DFT results

1. wurtzite aluminum arsenide [P6_3mc]: GW (G₀W₀@PBEsol) calculated E_g (direct) 2.561 eV [measured: AlAs (phase not stated): smallest direct gap 3.13 eV (4 K)]
2. Fe3CoPdNi7 [Pmm2], -0.75% biaxial strain in the (001) plane: GGA-PBEsol calculated band gap E_g 0.0 eV
3. AgMg [R-3m]: WC electronic density of states near the Fermi level (within about 0.2 eV) 0.317 states/eV per atom, polarization-averaged intraband plasma energy 8.273 eV, Drude plasma frequency for light polarized in the basal plane 8.040 eV, c-axis Drude plasma frequency 8.721 eV, (ρλ)_avg over directions 9.052 10⁻¹⁶ Ω m², basal-plane ρλ 9.131 10⁻¹⁶ Ω m²
4. LaYH6O6 [P-6], -2.4% biaxial strain in the (0001) plane: GGA-PBEsol conduction-band effective mass 0.54 m_0
5. CdCl2 [R-3m], +4.5% shear strain between [1-100] and [0001]: r2SCAN+D3(BJ) mean nearest-neighbor separation 2.635 Å, minimum first-shell distance around Cd 2.635 Å, longest Cd bond length in the first coordination shell 2.645 Å
6. ordered Bi2Se0.75S0.25 [P3m1], +1.6% uniaxial strain along [0001]: PET-OMAD-S (machine-learned potential) mean atomic volume 30 Å^3/atom
7. Er2FeC4 [Ibam]: GGA-PBE unit-cell parameter a 7.444 Å, lattice constant b 9.496 Å, lattice constant c 4.992 Å [measured: a = 7.506 Å (polycrystal, powder diffraction, on the paper's own axes)]
8. ScYAl2O6 [P-3m1], at 2.5 GPa: GGA-PBEsol direction-averaged hole mass m_h (harmonic mean) 1.157 m_0
9. Ga3In2Sb5 [R3m]: PET-OMAD-S (machine-learned potential) stiffness matrix element C44 19.92 GPa
10. Zn3SO2 [Cmc2_1], +1% biaxial strain in the (001) plane: PET-OMat-S (machine-learned potential) total energy per atom referenced to zero strain 1.694 meV per atom, mean in-plane normal stress in the tension-positive convention 1.798 GPa
11. IrCo2 [P-3m1]: SevenNet-l3i5 (machine-learned potential) formation energy from the elements 0.0 eV atom⁻¹
12. Sm2Co2In [Pbam]: GGA-PBE mean atomic volume 21 Å^3/atom
13. Ba2LaFe3O9 [P-3m1], +1% uniaxial strain along [11-20]: DFT-LDA mean atomic volume 11 Å^3/atom
14. zinc-blende AlP [F-43m], +1.6% biaxial strain in the (111) plane, other dimensions held: GW (G₀W₀@PBE) calculated E_g (direct) 3.576 eV [measured: unstrained AlP (F-43m): smallest direct gap 3.62 eV]
15. InScO3 [R-3c]: GGA-PBEsol stiffness matrix element C13 92.24 GPa, stiffness matrix element C33 184.3 GPa, stiffness matrix element C44 63.78 GPa, Hill-averaged Poisson ratio 0.338, longitudinal sound speed in the polycrystalline material 6.391 km s⁻¹, polycrystalline shear wave velocity 3.162 km s⁻¹
16. CdZn4S4Se [R3m]: GGA-PBE (remark: doubtful: the differences between the cells may be largely numerical noise or rounding) conduction-band effective mass 0.13 m_0
17. carbon dioxide [P6_222], at 9 GPa: r²SCAN calculated E_g (direct) 7.471 eV
18. Al3Ta3N8 [Pm]: GGA-PBEsol conduction-band effective mass 0.96 m_0
19. Mo2TiN3 [P2/m]: DFT-LDA electronic density of states near the Fermi level (within about 0.4 eV) 0.650 states/eV per atom
20. L12 Cu3Pd [Pm-3m]: GGA-PBEsol mean atomic volume 12 Å^3/atom [measured: volume 12.56 Å³/atom (diffraction)]
21. VHfTaC3 [P-3m1]: rVV10 (remark: doubtful: it includes the strain energy of another functional's geometry) formation energy from the elements -0.6 eV atom⁻¹
22. InGa4AlP6 [P3m1]: GGA-PBE formation energy from the elements -0.4 eV atom⁻¹
23. InSbSe3 [R3m], -1.5% biaxial strain in the (0001) plane: DFT-LDA (remark: doubtful: the gap is so narrow that the bands may be inverted) conduction-band effective mass 0.21 m_0
24. zinc telluride [P6_222]: GGA-PBEsol density 6.371 g/cm^3, mean nearest-neighbor separation 2.664 Å, unit-cell parameter a 4.266 Å, lattice constant c 9.575 Å, ⟨d⟩ from the Zn site to its 4 NNs 2.664 Å [measured: ZnTe (F-43m): density 5.51 g/cm³ (300 K)]
25. HfPtS4 [P2/m], +1.6% biaxial strain in the (001) plane, other dimensions held: PBE+D3(BJ) (remark: doubtful: the k-points may have missed a band edge, or a crossing of bands) conduction-band effective mass 0.46 m_0
26. Fe2PtPd [Cmmm], at 8 GPa: GGA-PBEsol longest Fe bond length in the first coordination shell 2.649 Å, (V − V_0)/V_0 -3.416 %
27. 4H-zinc sulfide: PBE+D3(BJ) conduction-band effective mass 0.17 m_0 [measured: ZnS (phase not stated): electron mass 0.28 m_e (at Γ)]
28. L12 Pt3Ni [Pm-3m]: GGA-PBE (remark: doubtful) spin polarization around the Fermi energy -39.24 %
29. In2GaSe2S, 2D form, +1.5% uniaxial strain along a shortest lattice vector, other dimensions held: HSE06@PBE electron affinity 4.2 eV
30. SnAg2Cd [Fm-3m], at 12 GPa: DFT-LDA (remark: doubtful) mean carrier speed at the Fermi energy 10.00 10⁵ m/s
31. HfZrS2Se2, sheet: GGA-PBE unit-cell parameter a 3.725 Å, lattice constant b 6.445 Å, mean nearest-neighbor separation 2.598 Å, geometric thickness (center to center of the outermost atoms) 3.029 Å, minimum first-shell distance around Se 2.688 Å, longest Se bond length in the first coordination shell 2.713 Å
32. ordered Zr0.5Ti0.5Cu [Amm2], +1.6% biaxial strain in the (100) plane, other dimensions held: EAM (force field) (remark: doubtful: it relaxed to a cell whose proportions differ from the given one's by over 8%) total energy per atom referenced to zero strain 5.931 meV per atom, mean in-plane normal stress in the tension-positive convention 3.699 GPa